According to r2SCAN+rVV10, trigonal HfZr2Se3Te3 (space group P3m1) (at 3 GPa) has a DOS within ~0.2 eV of E_F of 0.210 states/eV per atom.
At the DFT (LDA) level, TiWCr2 (space group Fm-3m) shows a DOS within ~0.2 eV of E_F of 0.952 states/eV per atom, a mean Fermi speed of 4.581 10⁵ m/s, a G_VRH of 77.84 GPa, an aggregate Young's modulus Y (VRH) of 211.8 GPa, a C11 of 421.8 GPa and a C12 of 168.9 GPa.
According to r2SCAN+rVV10, Ti2AuH2 (space group I4/mmm) has a DOS within ~0.2 eV of E_F of 0.834 states/eV per atom.
At the DFT-r2SCAN level, hexagonal TiIrGe (space group P-6m2) (-0.75% uniaxial strain along [0001]) shows a DOS within ~0.2 eV of E_F of 0.631 states/eV per atom, a mean Fermi speed of 4.476 10⁵ m/s, a strain energy E_s of 0.788 meV atom⁻¹ and a longitudinal stress in uniaxial tension (+) or compression (−) of -2.548 GPa.
According to vdW-DF-cx, orthorhombic VNi5 (space group Cmmm) has a DOS within ~0.2 eV of E_F of 1.085 states/eV per atom.
According to DFT-PBEsol, orthorhombic Sn5Ge2Pb3 (space group Imm2) has a DOS within ~0.2 eV of E_F of 0.203 states/eV per atom.
In experiments on unstrained Fe3Pt (Cu3Au type, Pm-3m), the ordered moment is 2.7 μB (for Fe, 4.2 K, atomically ordered). According to DFT-PBEsol, L12-ordered Fe3Pt (-1.5% biaxial strain in the (111) plane) has a DOS within ~0.2 eV of E_F of 1.244 states/eV per atom, a mean Fermi speed of 2.991 10⁵ m/s, a spin polarization around the Fermi energy of -21.27 %, a maximum atom-resolved spin moment of 2.535 μ_B, a strain energy E_s of 6.142 meV atom⁻¹ and a direction-averaged in-plane stress σ_ip (positive for tension) of -5.618 GPa.
According to DFT (LDA), TiCu2Al (space group Fm-3m) (+1.6% biaxial strain in the (001) plane, other dimensions held) has a DOS within ~0.2 eV of E_F of 0.420 states/eV per atom, a mean Fermi speed of 4.990 10⁵ m/s, a strain energy E_s of 6.629 meV atom⁻¹ and a direction-averaged in-plane stress σ_ip (positive for tension) of 5.001 GPa.
According to DFT-PBEsol, tetragonal MgYSn2 (space group I4/mmm) has a DOS within ~0.2 eV of E_F of 0.420 states/eV per atom, a mean Fermi speed of 6.383 10⁵ m/s, a G_VRH of 34.73 GPa, an aggregate Young's modulus Y (VRH) of 87.54 GPa, a C11 of 87.66 GPa and a C12 of 45.08 GPa.
According to DFT-HSE06, orthorhombic MoPt (space group Pmma) (-1.6% biaxial strain in the (010) plane) has a DOS within ~0.2 eV of E_F of 0.423 states/eV per atom, a mean Fermi speed of 5.382 10⁵ m/s, a strain energy E_s of 17.19 meV atom⁻¹ and a direction-averaged in-plane stress σ_ip (positive for tension) of -11.79 GPa.
Measurements on unstrained Ni3Al (cubic Cu3Au type (L1_2), Pm-3m) find an ordered moment of 0.075 μB (for Ni, magnetisation). According to MS0, gamma′-Ni3Al (+0.8% biaxial strain in the (001) plane) has a DOS within ~0.2 eV of E_F of 0.378 states/eV per atom, a mean Fermi speed of 3.563 10⁵ m/s, a spin polarization around the Fermi energy of -48.86 %, a maximum atom-resolved spin moment of 0.395 μ_B, a strain energy E_s of 1.249 meV atom⁻¹ and a direction-averaged in-plane stress σ_ip (positive for tension) of 2.576 GPa.
According to WC, MnIr5 (space group Cmmm) has a DOS within ~0.2 eV of E_F of 0.857 states/eV per atom, a spin polarization around the Fermi energy of 21.55 % and a maximum atom-resolved spin moment of 2.598 μ_B.
At the LDA+SOC level, BaMg3 (space group Pmmm) shows a DOS within ~0.2 eV of E_F of 0.802 states/eV per atom.
At the DFT-PBEsol level, ZrMn2 (space group I4/mmm) (on the lattice of VMn2) shows a DOS within ~0.2 eV of E_F of 1.131 states/eV per atom and a mean Fermi speed of 2.900 10⁵ m/s.
At the r2SCAN-L level, TaSi2 (space group Cmcm) shows a DOS within ~0.2 eV of E_F of 0.386 states/eV per atom.
According to DFT-PBEsol, monoclinic Ba4PtP (space group P2/m) (-1% biaxial strain in the (010) plane) has a DOS within ~0.2 eV of E_F of 0.677 states/eV per atom, a strain energy E_s of 0.801 meV atom⁻¹ and a direction-averaged in-plane stress σ_ip (positive for tension) of -0.292 GPa.
At the AM05 level, cubic SnCoGe (space group F-43m) shows a DOS within ~0.2 eV of E_F of 0.523 states/eV per atom, a mean Fermi speed of 5.689 10⁵ m/s, a G_VRH of 37.63 GPa, an aggregate Young's modulus Y (VRH) of 102.4 GPa, a C11 of 188.8 GPa and a C12 of 88.67 GPa.
At the optB88-vdW level, trigonal Hf2ZrSeTe5 (space group P3m1) (at 8 GPa) shows a DOS within ~0.2 eV of E_F of 0.265 states/eV per atom.
At the WC level, monoclinic Sr2SnPbSi (space group Pm) (-2.4% biaxial strain in the (010) plane) shows a DOS within ~0.2 eV of E_F of 0.359 states/eV per atom.
According to DFT-PBEsol, orthorhombic Ba2IrO3 (space group Immm) has a DOS within ~0.2 eV of E_F of 0.256 states/eV per atom, a G_VRH of 52.71 GPa, an aggregate Young's modulus Y (VRH) of 136.7 GPa, a Poisson's ratio ν_H in the Hill approximation of 0.297, a polycrystalline longitudinal sound velocity of 4.656 km/s and an isotropic aggregate V_S of 2.503 km/s.
According to DFT-r2SCAN, tetragonal WTiSi2 (space group P4mm) has a DOS within ~0.2 eV of E_F of 0.427 states/eV per atom, a mean Fermi speed of 5.720 10⁵ m/s, a free-carrier plasma energy averaged over all directions of 5.371 eV, a ħω_p,ab of 5.992 eV, a c-axis unscreened plasma energy of 3.838 eV and a bulk resistivity × MFP, directional mean of 10.99 10⁻¹⁶ Ω m².
According to TPSS, La3ZnAl3Si2 (space group P-62m) has a DOS within ~0.2 eV of E_F of 0.380 states/eV per atom.
According to DFT (LDA), monoclinic Ta5Mo (space group C2/m) has a DOS within ~0.2 eV of E_F of 1.081 states/eV per atom.
At the DFT-HSE06 level, Mn4Pd4Ge (space group I4/mmm) (remark: not the ground state) shows a DOS within ~0.2 eV of E_F of 0.318 states/eV per atom, a spin polarization around the Fermi energy of -19.60 % and a maximum atom-resolved spin moment of 4.425 μ_B.